| crystal | space group | case | experiment | functional | remark | result |
|---|---|---|---|---|---|---|
| monoclinic ZnN6 | P21/c, No. 14 | +1% biaxial strain in the (001) plane | - | r²SCAN+D3(BJ)-ATM | - | calculated minimum vertical band gap 4.255 eV |
| rhombohedral CaSb2SnO6 | R3, No. 146 | - | - | PBEsol | - | low-frequency dielectric constant 10.4 |
| rocksalt SrO | Fm-3m, No. 225 | +1.5% uniaxial strain along [001] | - | mBEEF | - | strain-induced change in total energy 1.293 meV per atom; axial stress under uniaxial loading (tensile positive) 1.966 GPa |
| orthorhombic ordered HgS0.5Se0.5 | Pmc21, No. 26 | - | - | r2SCAN | - | mass density 7.656 g/cc; average nearest-neighbor distance 2.595 angstrom; unit cell dimension a 4.277 angstrom; b-axis lattice constant 7.417 angstrom; c 7.004 angstrom; average of the 4 shortest interatomic distances from the Hg site 2.624 angstrom |
| trigonal ReSSe | P3m1, No. 156 | - | ReSSe (alloy, P-1): optical gap = 1.39 eV (exciton peak in optical absorption) | HSE06+D3(BJ) | - | calculated band gap E_g 0.00 eV |
| WTaC2 | P-3m1 | on the lattice of TiTaC2 | - | r²SCAN+rVV10 | - | DOS near E_F (about ±0.4 eV) 0.388 states/eV per atom |
| trigonal ordered Zn0.5Hg0.5Te | P3m1, No. 156 | - | - | HSE06 | - | calculated band gap E_g 0.69 eV |
| trigonal ZrVCSi | P-3m1, No. 164 | - | - | r2SCAN | - | ΔH_f -0.65 eV atom⁻¹ |
| YAgS2 | P-421m | - | - | PBEsol | - | harmonic mean of the directional hole effective masses 0.627 mₑ; shear modulus (VRH average) 32.88 GPa; isotropic Young's modulus in the Voigt–Reuss–Hill (VRH) scheme 85.42 GPa; stiffness matrix element C11 112.5 GPa; stiffness matrix element C12 58.08 GPa |
| rhombohedral Cs2AuI | R3m, No. 160 | - | - | rSCAN | - | calculated minimum vertical band gap 3.303 eV |
| trigonal NaCaScF6 | P3, No. 143 | - | - | TASK | doubtful | harmonic mean of the directional hole effective masses 4.807 mₑ |
| Hf3Pt3Ge2C | I-4m2 | on the lattice of Ti3Pt3Ge2C | - | PBEsol | without LO-TO splitting | maximum zone-center phonon frequency (no LO-TO splitting) 327 cm⁻¹ |
| orthorhombic SrCa2Ga4 | Immm, No. 71 | +3.6% biaxial strain in the (001) plane | - | PET-OMAD-S (machine-learned potential) | without LO-TO splitting | maximum zone-center phonon frequency (no LO-TO splitting) 195 cm⁻¹ |
| hexagonal Hf2N2Se | P63/mmc, No. 194 | - | - | LDA | - | effective mass of electrons 0.42 mₑ |
| trigonal NiCuSb2 | P-3m1, No. 164 | -1% biaxial strain in the (11-20) plane | unstrained NiCuSb2 (P-3m1): volume = 18.26 Å³/atom (diffraction) | rev-vdW-DF2 | - | mean atomic volume 19.0 A^3/atom |
| orthorhombic LiTlI2 | Cmcm, No. 63 | - | - | SevenNet-l3i5 (machine-learned potential) | - | ΔH_f -1.03 eV atom⁻¹ |
| rhombohedral Ca2AuP | R3m, No. 160 | - | - | LDA | - | calculated band gap E_g 0.30 eV |
| Ta9SnPb2 | C2/m | - | - | PBEsol | - | mass density 16.13 g/cc; average nearest-neighbor distance 2.865 angstrom; unit cell dimension a 9.881 angstrom; b-axis lattice constant 6.162 angstrom; c 7.439 angstrom; cell angle beta (conventional cell) 100.7 deg |
| Li2O | Pnma | - | Li2O (Fm-3m): volume = 8.23 Å³/atom (diffraction) | PET-MAD-S 1.6 (machine-learned potential) | - | mean atomic volume 7.6 A^3/atom |
| monoclinic YScAl2N4 | C2/m, No. 12 | +4.5% biaxial strain in the (001) plane | - | r2SCAN | - | (001) out-of-plane strain -4.191 % |
| rhombohedral CaIn2SnO6 | R3, No. 146 | at 3 GPa | - | HSE06 | - | ΔV/V -1.820 % |
| CdPb3Te4 | Pmm2 | - | - | HSE06 | - | v_t (polycrystal) 1.581 km s⁻¹; θ_D from elastic constants 161.6 K |
| monoclinic CdSbO2F | P21/m, No. 11 | - | - | HLE17 | - | harmonic mean of the directional hole effective masses 1.112 mₑ |
| monoclinic Ta2WO8 | Cm, No. 8 | +0.75% biaxial strain in the (001) plane | - | SevenNet-0 (machine-learned potential) | - | frequency of the lowest Γ-point optical mode (negative values denote imaginary frequencies) -91.89 cm⁻¹ |